Simulation summary

crystal; symmetry; case; method; remark; result; experimental value
Ge7S3SeTe3; P1; neutral S interstitial, 70-atom cell, from the pure elements; SG4; doubtful: it includes the strain energy of another functional's geometry; energy of formation 0.7 eV; -
α-V2O5; Pmmn; (100) surface, 8.8 Å film; HISS; -; computed direct gap Eg,dir 3.859 eV; bulk V2O5 (Pmmn): smallest direct gap 2.3 eV (powder, diffuse reflectance)
LiBaInCl6; No. 149; Se replacing Cl, x_Se = 16.7%; r²SCAN+rVV10; -; "net spin magnetic moment per cell 1 μB; largest single-site spin moment (m_max) 0.587 μB"; -
(001) ordered In0.8Ga0.2Te surface; No. 71; 10.8 Å thick film; HSE06 hybrid DFT; -; electron work function 4.5 eV; -